Computed values

Formula & Space group & Case & experimental value & Theory & Remark & Result \\
\hline
Ti2Sn & P63/mmc & +2.4% biaxial strain in the (10-10) plane & - & PET-OMat-S (machine-learned potential) & - & strain-induced change in total energy 12.34 meV atom⁻¹; average in-plane stress (tensile positive) 4.281 GPa \\
Ti$_{3}$PtS$_{8}$ & P$\bar{3}$m1 & - & - & r²SCAN+D3(BJ) & - & volumetric mass density 4.306 g/cm3; mean NN distance 2.411 Å; lattice constant a 3.444 Å; cell length c 22.35 Å; Ti-site bond length averaged over the 6 nearest neighbours 2.426 Å \\
Y$_{2}$SnTe$_{4}$ & Cm & P = 0.5 GPa & - & GLLB-SC & - & electron effective mass m* 0.37 m_0 \\
Hf$_{2}$IrRhFe$_{2}$Ga$_{2}$ & P$\bar{4}$m2 & - & - & TPSS & - & density of states N(E) averaged over approximately E$_{F}$ ± 0.2 eV 0.136 states/eV per atom \\
Ca$_{2}$CrSbO$_{6}$ & C2/m & - & - & MACE-MPA-0+D3(BJ) (machine-learned potential) & without LO-TO splitting & highest Γ-point phonon frequency 764 cm^-1 \\
Ti$_{3}$VMo$_{4}$Pd$_{4}$ & I4mm & - & - & HSE12s & - & theoretical band gap 0.00 eV \\
AlB2-type TaB$_{2}$ & - & -0.5% uniaxial deformation along [0001] & unstrained TaB2 (P6/mmm): band gap = 0 eV (metallic, no gap) & HSE06 & - & theoretical band gap 0.00 eV \\
CO$_{2}$ & P4$_{2}$/mnm & relaxed from P42/mnm & CO2 (Pa-3): volume = 14.82 Å³/atom (150 K, diffraction) & rVV10 & - & mean atomic volume 14.0 Å3/atom \\
Pd$_{5}$Ag$_{2}$Te & I4mm & -2.4% uniaxial deformation along [001] & - & HISS & - & mean atomic volume 16.6 Å3/atom \\
Mg$_{2}$Cd$_{4}$Se$_{4}$TeS & Cm & - & - & PBEsol & - & formation energy -0.74 eV/atom \\
In$_{3}$Al$_{2}$N$_{5}$ & R$\bar{3}$m & - & Al0.40In0.60N (alloy, P63mc): optical gap = 2.3 eV (film, 298 K, apparent gap, high residual carrier concentration, optical transmittance) & MS1 & - & theoretical lowest direct bandgap 1.647 eV \\
Ge4Sn2STe5 & P3m1 & - & - & HSE06 & - & theoretical lowest direct bandgap 0.589 eV \\